DFT results

With GGA-PBEsol, we obtain for a neutral vacant In site (site 3 of 3) in In5AlAs6 (space group P-1) (36-atom supercell, elemental reference states) an energy of formation of 1.48 eV.
Calculations on a neutral Pd-on-Pt antisite in Sc2PtPd (space group Fm-3m) (32-atom host supercell) with DFT-LDA yield a mean density of states in a window of roughly ±0.4 eV centred on EF of 0.705 states/eV per atom.
Calculations on reidite (ZrSiO4) (space group I41/a) with HSE yield a cell length a of 4.728 Å and a c-axis length of 10.49 Å. Measurements on it find a = 4.738, c = 10.506 Å.
Calculations on Ga4AlBN4BiSb (space group Cm) with GGA-PBEsol yield a ΔEf of -0.05 eV/atom.
Calculations on the (100) surface of RbNa2TaSe4 (space group I-42m) (3.8-Å-thick slab) with GGA-PBEsol yield a surface formation energy of 0.23 J m⁻².
Calculations on Ag3Hg2In3Te8 (space group P-4) with HISS yield a V/N of 33.9 A^3/atom.
With r²SCAN+D3(BJ), we obtain for the (100) surface of CsSrCl3 (space group P4/mbm) (7.8 Å film) (remark: doubtful: it includes the strain energy of another functional's geometry) a surface formation energy of 0.31 J m⁻².
With GGA-PBEsol, we obtain for W substituting for Mo (next to 6 Al and 8 Mo) in Mo4Al3 (space group I4/mmm) (1 in 20) a mean density of states in a window of roughly ±0.4 eV centred on EF of 0.540 states/eV per atom.